With rev-vdW-DF2, we obtain for trigonal CrAsBr in P3m1 an a of 3.635 Å, a c of 5.713 Å, a ρ of 5.255 g cm⁻³, an average nearest-neighbour interatomic distance of 2.480 Å and a mean interlayer distance of 5.713 Å.
Calculations on a neutral In-on-Nb antisite defect in cubic Nb3In in Pm-3n (32-atom cell) with GGA-PBEsol yield a mean density of states in a window of roughly ±0.4 eV centred on EF of 1.049 states/eV per atom.
With PBE+D3(BJ), we obtain for monoclinic HfSnS2Se2 in Pm an average volume per atom of 23.8 Å3/atom.
Calculations on trigonal InGaNAs in P3m1 with GGA-PBEsol yield a mean density of states in a window of roughly ±0.2 eV centred on EF of 0.110 states/eV per atom.
With DFT-LDA, we obtain for P at the S position in trigonal HfSSe in P-3m1 (1 in 8) a calculated energy separation between the highest filled and lowest empty states of 0.000 eV.
Calculations on a (110) slab of tetragonal TiRuNiAl in P4mm (4.3 Å film) with r2SCAN meta-GGA yield a calculated energy band gap of 0.00 eV.
With PET-MAD-S 1.6 (machine-learned potential), we obtain for a (11-20) slab of trigonal GaAlP2 in P3m1 (5.8 Å film) an E_surf of 0.91 J m⁻².
Calculations on a neutral Al-on-Ga antisite defect (site 2 of 2) in orthorhombic Ga3AlP4 in Pmm2 (32-atom cell, from the pure elements) with PET-MAD-S 1.6 (machine-learned potential) yield an E_form of -0.42 eV.
With GGA-PBEsol, we obtain for a (11-20) slab of rhombohedral Cs2BrCl in R-3m (7.5 Å film) an electron affinity (EA) of 1.47 eV.
Calculations on orthorhombic Cd2ZnS2Se in Imm2 with Stillinger-Weber (force field) yield an average volume per atom of 24.1 Å3/atom.
With GGA-PBEsol, we obtain for the (100) surface of β-Sn in I41/amd (5.9 Å film) a mean density of states in a window of roughly ±0.4 eV centred on EF of 0.601 states/eV per atom.
With PET-OMat-S (machine-learned potential), we obtain for 4Hb-TaSe2 (remark: doubtful: it includes the strain energy of another functional's geometry) a formation energy of -0.79 eV/atom.
Calculations on trigonal In9Ga3Se6TeS5 in P31m with r2SCAN+D4 (remark: doubtful: it includes the strain energy of another functional's geometry) yield a formation energy of -0.66 eV/atom.
With r2SCAN meta-GGA, we obtain for a (110)-oriented film of LiAg (about 11 Å thick, with Gd for the outermost Li) a total magnetic moment per atom of 1.58 μ_B/atom.
Calculations on a (010) slab of orthorhombic SnGeO4 in Cmmm (13.3 Å film) with GGA-PBE yield an electron affinity (EA) of 6.62 eV.
Calculations on the (001) surface of monoclinic GaAlO3 in C2/m (11.1 Å film) with GGA-PBE yield a calculated energy band gap of 1.89 eV. In experiments on GaAlO3 (alloy, R-3c), the band gap is 6.45 eV (film, XPS energy-loss onset).
With GGA-PBEsol, we obtain for Fe at the Ga position in tetragonal In3GaTe4 in I-42m (1 in 4) (remark: doubtful: the moment doesn't fit the electron count, so bands are partly filled on this k-mesh) a calculated energy separation between the highest filled and lowest empty states of 0.000 eV.
Calculations on a (110) slab of tetragonal RhNiAl2 in P4/mmm (6.3 Å film) with GGA-PBEsol yield a mean density of states in a window of roughly ±0.2 eV centred on EF of 0.487 states/eV per atom.
Calculations on the neutral Al vacancy (site 2 of 2) in C14 ZrAl2 in P6_3/mmc (36-atom cell, Al-rich) with GGA-PBEsol (remark: doubtful: the reference from which the result counts may be unsound) yield an E_form of 2.15 eV.
With HSE06@PBE, we obtain for a (11-20) slab of trigonal CdZnSSe in P3m1 (6.1 Å film) a calculated Eg^dir of 2.848 eV. Experiment gives Cd0.5Zn0.5S0.5Se0.5 (wurtzite, P63mc) a band gap of 2.43 eV (film, 300 K, optical transmission).
With GGA-PBE, we obtain for a (110) slab of tetragonal Ti2Ag in I4/mmm (12.1 Å film) (remark: doubtful: it includes the strain energy of another functional's geometry) an E_surf of 1.84 J m⁻².
With GGA-PBEsol, we obtain for the (100) surface of β-tin-type InSb in I-4m2 (5.8 Å film) a WF of 4.42 eV. Experiment gives InSb (zinc blende, F-43m) a work function of 4.77 eV.
Calculations on a (11-20) slab of rhombohedral Li2NbBiO6 in R-3 (5.2 Å film) with GGA-PBE (remark: doubtful: it includes the strain energy of another functional's geometry) yield an E_surf of 0.74 J m⁻².
Calculations on tetragonal Ga2Al2P3N in I-42m with PET-OMat-S (machine-learned potential) yield a GH of 57.00 GPa, a Young's modulus (Voigt–Reuss–Hill average) of 142.0 GPa, a highest Γ-point phonon frequency of the simulation cell of 553.6 cm⁻¹ and an energy of mixing ΔE_mix (reference states: GaAlP2 and GaAlN2, both in space group P-4m2) of 124.0 meV atom⁻¹.